First-principles data

r²SCAN gives SnCu4P10 [R3m] an atomic volume of 18.1 Å^3/atom. r2SCAN+rVV10, averaged at 300 K predicts that Li4CN2S [P4/mmm] has an avg. m_h* of 1.03 m_0. PBEsol predicts that Ca2MgTl3 [P4/mmm] has a calculated density of 7.57 g/cm^3 and a DOS at the Fermi level of 0.49 per eV per atom. r²SCAN predicts that rhombohedral sodium metaniobate [R3c] has an energy gain from the polar distortion of 11.2 meV/atom and a barrier height ΔE for switching the polarization from +P to −P of 11.2 meV/atom. PBEsol predicts that full-Heusler InTiNi2 has a ρ(300 K) for 8 nm × 8 nm wire of 71.3 μΩ-cm. r2SCAN+rVV10 predicts that a (100)-oriented surface of muriate of potash (KCl) has an ionization energy of 6.51 eV. Measurements on KCl (Fm-3m) find an ionisation energy of 8.6 eV (slow-electron absorption). r²SCAN predicts that Cu3Na2KSb2 [R-3m] has a calculated density of 4.50 g/cm^3, a formation energy with respect to competing phases of 41 meV/atom and a crystal binding energy relative to isolated atoms of 2.78 eV per atom. r²SCAN gives TaK2SbO6 [Imma] an atomic volume of 14.6 Å^3/atom. HSE06+D3 predicts that PdZrCl6 [C2/m] has a formation energy of -1.47 eV per atom. PBEsol predicts that Ti2O3S [C2] has a formation energy of -2.65 eV per atom. r²SCAN gives Hf2PdH2 [I4/mmm] a calculated density of 12.40 g/cm^3, a formation energy with respect to competing phases of 43 meV/atom, a crystal binding energy relative to isolated atoms of 4.85 eV per atom and a DOS at the Fermi level of 0.71 per eV per atom. HSE06 gives NbSeCl [P-3m1] a theoretical energy gap of 1.22 eV. r2SCAN+rVV10 predicts that AuCs3CN2 [Pmmm] has a calculated density of 5.04 g/cm^3, a formation energy with respect to competing phases of 24 meV/atom and a crystal binding energy relative to isolated atoms of 3.86 eV per atom. derived from AMSET without the carriers' screening of phonons (r2SCAN's bands fitted to HSE06's, with spin-orbit coupling), and from the phonons' Boltzmann equation (r2SCAN) predicts that NbAu3Te4 [P-43m] (temperature: 300) has a peak n-type ZT at 300 K with the calculated lattice thermal conductivity of 0.45. r²SCAN gives NaSrCoH4 [I-4m2] a net magnetic moment μ of 0.00 Bohr magnetons per atom. PBEsol, at 300 K with vibrations predicts that RuTaSb [F-43m] has an atomic volume at 300 K with phonon contributions (PBEsol) of 19.23 Å^3/atom. HSE06 gives double perovskite BiYBa2O6 [Fm-3m] a theoretical E_g^dir of 4.05 eV, a calculated density of 7.04 g/cm^3 and a formation energy with respect to competing phases of 7 meV/atom. r²SCAN predicts that NiMnAsP [P3m1] has an atomic volume of 14.1 Å^3/atom. DD-r2SCANH with spin-orbit coupling predicts that CsBr4Cl [Cmcm] has an excess of the smallest direct bandgap over the fundamental bandgap at the DD-r2SCANH level of 0.33 eV. the Bethe-Salpeter equation (on r2SCAN's bands, from G0W0's gap) gives H2B2P2O7 [C2/c] (gap: G0W0) a theoretical lowest dipole-allowed excitonic transition energy (using the G_0W_0 gap) of 8.95 eV. r²SCAN gives BaAuIn3 [I4mm] an atomic volume of 27.9 Å^3/atom. r²SCAN predicts that Dy2OS2 [Pnma] has a calculated density of 6.79 g/cm^3 and a formation energy with respect to competing phases of 12 meV/atom. r²SCAN predicts that SrCaTe2O6 [P21/c] has a theoretical E_g^dir of 3.91 eV. r²SCAN predicts that Ru3YSi2 [P6/mmm] has a calculated density of 7.76 g/cm^3, a formation energy with respect to competing phases of 112 meV/atom and a DOS at the Fermi level of 0.61 per eV per atom. r²SCAN gives aluminium diboride (AlB2) [P6/mmm] a calculated density of 3.18 g/cm^3, a formation energy with respect to competing phases of 18 meV/atom, a crystal binding energy relative to isolated atoms of 5.37 eV per atom and a DOS at the Fermi level of 0.12 per eV per atom. As measured, it has a density of 3.19 g/cm³ (298 K). r2SCAN+rVV10 gives KCuI4 [Cm] a minimum plasma energy over polarizations of 0.12 eV, an α_sol (flat surface) of 63 %, a negative of the ratio of the real to the imaginary part of the permittivity at 633 nm of 0.30 and a reflectance at 633 nm of 36 %. r2SCAN+rVV10 gives SrLiP [P63/mmc] a wavenumber of the lowest optical phonon at the Γ point of 95 cm^-1 and a highest zone-centre phonon wavenumber with the longitudinal-optical (LO) correction of 452 cm^-1. r2SCAN, of the electrons alone, at long wavelengths gives BaNdGaO4 [P212121] a refractive index (RI) of 2.015 and a birefringence δ of 0.018. PBEsol, at 300 K with vibrations predicts that AlScSi [Cmcm] has an atomic volume at 300 K with phonon contributions (PBEsol) of 17.12 Å^3/atom. a learned potential, which relaxed it where DFT didn't predicts that Pt6LaB3 [P-6m2] has a MLIP-relaxed volume of 15.63 Å^3/atom, a ΔE_f (MLIP-only relaxation) of -0.482 eV per atom and an energy above the convex hull after relaxation with a machine-learned potential alone of 80 meV/atom. r²SCAN predicts that SnCu3S4 [I-42m] has an atomic volume of 19.3 Å^3/atom. PET-OMat, quasi-harmonic to first order, on a structure that the potential relaxed and DFT didn't gives Ni2Dy2As [P63/mmc] a direction-averaged linear CTE at 300 K (MLIP) of 8.0 ×10⁻⁶ K⁻¹, a mean Grüneisen constant at 300 K using a machine-learned force field of 1.07, a (∂P/∂T)_V at 300 K from a machine-learned interatomic potential of 2.11 MPa/K, an α_a(300 K) from a machine-learned interatomic potential of 21.3 ×10⁻⁶ K⁻¹, a linear thermal expansivity parallel to b at T = 300 K (machine-learned force field) of 21.3 ×10⁻⁶ K⁻¹ and an α_c (300 K, MLIP) of -18.6 ×10⁻⁶ K⁻¹.